Calculated properties

[r²SCAN] hexagonal B2CrRh2Ti [P-62m, No. 189]: calculated band gap = 0.0 eV
[PBE0] hexagonal HoK3O7Si2 [P63/mcm, No. 193] (remark: 4f levels left out): calculated band gap = 6.1 eV
[HSE] rhombohedral IrLa6O12 [R-3, No. 148]: calculated band gap = 2.3 eV
[HSE] tetragonal Al2O6W [P42/mnm, No. 136]: calculated band gap = 3.0 eV
[HSEsol] Al5As3S3 [Cm]: calculated band gap = 2.3 eV
[r²SCAN] tetragonal Al2Ir2O7 [I-4m2, No. 119]: calculated band gap = 0.0 eV
[HSE] monoclinic O4PbZr [P2/c, No. 13]: calculated band gap = 3.3 eV
[HSE] wurtzite-derived Mg2N3Sb: calculated band gap = 2.7 eV
[HSE] BaCuScTe3 [Cmcm]: calculated band gap = 0.8 eV
[HSE] tetragonal Bi2BrLuO4 [P4/mmm, No. 123]: calculated band gap = 2.3 eV
[HSE] CTA (AsCsO5Ti): calculated band gap = 5.0 eV
[r²SCAN+rVV10] tetragonal BeCu2S4Sn [I-4, No. 82]: calculated band gap = 0.9 eV
[HSE] ilmenite-type GeO3Zn: calculated band gap = 4.4 eV
[GW (G₀W₀@r²SCAN)] β-N2SZr2, start: r²SCAN: calculated band gap = 1.5 eV; vs measured: N2SZr2 (P63/mmc): optical gap 2.9 eV (film, nanostructure, 99 nm, ellipsometry)
[HSE] Ba2SrSb2 [P21/c]: calculated band gap = 1.8 eV
[an optimally tuned hybrid with spin-orbit coupling] orthorhombic N2SnZn [Pna21, No. 33]: calculated band gap = 1.3 eV
[DD-r²SCANH] monoclinic O7Sc2Ti2 [C2/m, No. 12]: calculated band gap = 6.4 eV
[r²SCAN] rhombohedral C2HfZr3 [R-3m, No. 166]: calculated band gap = 0.0 eV
[DD-r²SCANH with spin-orbit coupling] Ca3SnTe4 [R-3m]: calculated band gap = 2.0 eV
[HSE] CuRuO4 [Pnc2]: calculated band gap = 1.1 eV
[HSE] Ag6MoCl12 [R-3]: calculated band gap = 0.0 eV
[HSE] Ba3Cr2S6 [R-3c]: calculated band gap = 2.1 eV
[HSE] cubic Bi4Ge3O12 [I-43d, No. 220]: calculated band gap = 5.0 eV; vs measured: band gap 4.1 eV (eulytite, 298 K, approximate value)
[r²SCAN+U] triclinic Fe11Mn13O32 [P-1, No. 2]: calculated band gap = 0.7 eV
[HSE06+D3] tetragonal Al2AsBi [I-42d, No. 122]: calculated band gap = 1.5 eV
[HSE] rhombohedral Hg2In2Te [R-3m, No. 166]: calculated band gap = 0.0 eV
[evGW0] monoclinic CdP4 [P21/c, No. 14]: calculated band gap = 1.1 eV; vs measured: band gap 0.91 eV
[HSE] rock-salt SrTe [Fm-3m, No. 225]: calculated band gap = 2.5 eV; vs measured: smallest direct gap 3.6 eV (optical spectroscopy)
[r²SCAN+U] triclinic Ag11O26V6 [P-1, No. 2]: calculated band gap = 0.4 eV
[DD-RSH-CAM with spin-orbit coupling] monoclinic La8Nb7O32V [P2, No. 3]: calculated band gap = 6.2 eV
[HSE06+D3] orthorhombic GeSe2 [Ibam, No. 72]: calculated band gap = 1.6 eV; vs measured: GeSe2 (amorphous): optical gap 2.24 eV (298 K, approximate)
[HSE] hexagonal CaLa4O13Si3 [P63, No. 173]: calculated band gap = 6.5 eV